DFT results

- InAlS3 in R3m: HSE06 V/N 23.3 Å3/atom
- ScMg3 in P-3m1: r2SCAN V/N 23.4 Å3/atom
- PdYSi3 in I4mm: r2SCAN V/N 17.2 Å3/atom
- Ga3OsLu in Pm-3m: r2SCAN V/N 16.9 Å3/atom
- Sr3CrN4 in Pbca: r2SCAN V/N 17.1 Å3/atom; vs expt.: volume = 17.02 Å³/atom (293 K, diffraction)
- Ca3Ag3K2Br11 in Cm: r2SCAN+rVV10 V/N 30.0 Å3/atom
- rock-salt yttrium antimonide in Fm-3m: PBE V/N 29.9 Å3/atom; vs expt.: volume = 29.28 Å³/atom (diffraction)
- Ca2H3Br in P-3m1: r2SCAN V/N 15.0 Å3/atom
- NiS2 (nickel disulfide) in Pnnm: r2SCAN V/N 15.6 Å3/atom; vs expt.: NiS2 (Pa-3): volume = 15.24 Å³/atom (135 K, diffraction)
- AcRuSb2 in P4/nmm: r2SCAN V/N 27.1 Å3/atom
- defect chalcopyrite zinc aluminum selenide: r2SCAN V/N 24.2 Å3/atom; vs expt.: volume = 23.58 Å³/atom (diffraction)
- K3VMo3O13·2H2O in C2/m: r2SCAN V/N 13.1 Å3/atom; vs expt.: volume = 13.09 Å³/atom (293 K, diffraction)
- PaAl4 in Cmcm: r2SCAN V/N 19.1 Å3/atom
- Mo3Ge4Si2 in Pnma: r2SCAN V/N 15.2 Å3/atom
- Zn3AsICl2 in Pm: r2SCAN+rVV10 V/N 26.6 Å3/atom
- cubic barium fluoride: r2SCAN+rVV10 V/N 19.5 Å3/atom; vs expt.: volume = 19.86 Å³/atom (diffraction)
- SrPt2Si2 in P4/nmm: r2SCAN V/N 18.3 Å3/atom
- SnInPtLi in F-43m: r2SCAN+rVV10 V/N 17.9 Å3/atom
- fluorite-type In2Pt: r2SCAN+rVV10 V/N 21.6 Å3/atom; vs expt.: volume = 21.48 Å³/atom (diffraction)
- DyGa3 in Pm-3m: BEEF-vdW V/N 19.9 Å3/atom; vs expt.: volume = 19.48 Å³/atom (diffraction)
- AlMg3P3 in P2_1/c: r2SCAN V/N 21.6 Å3/atom
- LaHTe in P6_3/mmc: r2SCAN+rVV10 V/N 22.7 Å3/atom
- Zn2HgF6 in Pnma: r2SCAN+rVV10 V/N 12.4 Å3/atom
- CaTaB4 in P6/mmm: PBE V/N 10.4 Å3/atom
- Rb3TaS4 in I-43m: r2SCAN+rVV10 V/N 31.6 Å3/atom
- Ba2IrTaO6 in Fm-3m: r2SCAN V/N 13.4 Å3/atom
- BiSF in R-3m: r2SCAN+rVV10 V/N 21.7 Å3/atom
- Be2NiCo in Fm-3m: r2SCAN V/N 8.5 Å3/atom
- TiHfN2 in R-3m: r2SCAN V/N 10.6 Å3/atom
- Sc3TiGeAs3 in Pm-3m: r2SCAN+rVV10 V/N 19.5 Å3/atom
- W3U2Si4 in P2_1/c: r2SCAN V/N 16.8 Å3/atom
- BiPdSr in Pnma: r2SCAN+rVV10 V/N 26.0 Å3/atom